DFT results

DD-r2SCANH predicts that CsBrF2 in R-3m (on the lattice of CsClF2) has a computed lowest direct band-gap energy E_dir of 7.883 eV.

optB88-vdW+U predicts that MgNb2O6 (magnesium niobate) in #162 (lattice parameters set to MgV2O6 values) has a computed lowest direct band-gap energy E_dir of 3.356 eV. In experiments on unstrained MgNb2O6 (Pbcn), the optical gap is 4.2 eV (single crystal, 15 K, optical absorption edge).

DFT-LDA gives C16H28N2O2Hg in C2 a computed lowest direct band-gap energy E_dir of 2.697 eV.

hybrid DFT (HSE06) predicts that Al2SbP in #122 (P = 1 GPa) has a computed lowest direct band-gap energy E_dir of 1.353 eV and a median energy of optical transitions of 5.035 eV.

hybrid DFT (HSE06) predicts that alpha-cristobalite SiO2 in P41212 (+2.25% shear strain between [001] and [100]) has a computed lowest direct band-gap energy E_dir of 7.395 eV, a harmonic mean of the directional hole effective masses of 1.661 m₀, an E(ε) − E(0) of 1.835 meV atom⁻¹ and a shear stress τ of 1.770 GPa. When unstrained SiO2 (P42/mnm) is measured, the optical gap is 8.75 eV (single crystal, 290 K, optical absorption threshold).

TASK gives P2O3 (phosphorus trioxide) in #11 a computed lowest direct band-gap energy E_dir of 4.567 eV.

mTASK predicts that Mg2Pb3SSe4 in #160 has a computed lowest direct band-gap energy E_dir of 2.216 eV.

DFT (PBEsol) predicts that SrNbNO2 in Ima2 (at 15 GPa) has a computed lowest direct band-gap energy E_dir of 1.112 eV. In the lab, SrNbNO2 (perovskite, I4/mcm) at ambient pressure shows a band gap of 1.8 eV (powder, UV-vis diffuse reflectance spectroscopy).

DFT-LDA predicts that B2Br3I3 in #174 (P = 3 GPa) has a computed lowest direct band-gap energy E_dir of 2.031 eV.

r2SCAN+D3(BJ)-ATM gives C4H9NO4Se in #7 a computed lowest direct band-gap energy E_dir of 4.348 eV.

r2SCAN+D3(BJ) predicts that CH4N2O in P21212 (at 0.5 GPa) has a computed lowest direct band-gap energy E_dir of 6.174 eV.

hybrid DFT (HSE06) predicts that Sc4C3 in #220 ((001) biaxial strain, ε∥ = +1.5%, ε⊥ = 0) has a computed lowest direct band-gap energy E_dir of 1.105 eV, an E(ε) − E(0) of 4.989 meV atom⁻¹ and a half-trace of the in-plane stress tensor (compression negative) of 3.902 GPa.

DFT (r2SCAN) predicts that As3N5 in #15 has a computed lowest direct band-gap energy E_dir of 2.292 eV.

optB88-vdW predicts that wurtzite LiBr in P63mc (at 4.5 GPa) has a computed lowest direct band-gap energy E_dir of 5.424 eV. When LiBr (Fm-3m) at ambient pressure is measured, the band gap is 7.6 eV.

hybrid DFT (HSE06) gives NaHg2GaS4 in I-42m (+1.5% biaxial strain in the (001) plane) a computed lowest direct band-gap energy E_dir of 1.648 eV, a harmonic mean of the directional hole effective masses of 0.425 m₀, an E(ε) − E(0) of 1.402 meV atom⁻¹ and a half-trace of the in-plane stress tensor (compression negative) of 0.635 GPa.

evGW0@PBEsol gives SrWO4 (strontium tungstate) in #141 (lattice parameters set to BaWO4 values) a computed lowest direct band-gap energy E_dir of 7.167 eV.

hybrid DFT (HSE06) predicts that CaC2 (calcium carbide) in #139 (P = 8 GPa) has a computed lowest direct band-gap energy E_dir of 3.315 eV.

r2SCAN+D3(BJ) gives CTe14 in #166 a computed lowest direct band-gap energy E_dir of 0.946 eV.

HSE06+D3 predicts that C4Cl6 in #12 has a computed lowest direct band-gap energy E_dir of 5.966 eV and a harmonic mean of the directional hole effective masses of 2.632 m₀.

HSE06+D3(BJ) predicts that TiSn3SSe7 in #156 (P = 4 GPa) has a computed lowest direct band-gap energy E_dir of 0.772 eV.

GW (G0W0 from PBE) predicts that KMgF3 (potassium magnesium fluoride) in #221 (lattice parameters set to KCdF3 values) has a computed lowest direct band-gap energy E_dir of 9.684 eV.

HSE03 predicts that C10H6N4O4 in Fmmm has a computed lowest direct band-gap energy E_dir of 2.776 eV.

DFT-LDA predicts that BaSrCdP2 in Cmc21 has a computed lowest direct band-gap energy E_dir of 0.912 eV.

DFT (r2SCAN) predicts that InGa5P2As4 in #6 ((001) biaxial strain, ε∥ = +2.4%, ε⊥ = 0) has a computed lowest direct band-gap energy E_dir of 0.660 eV.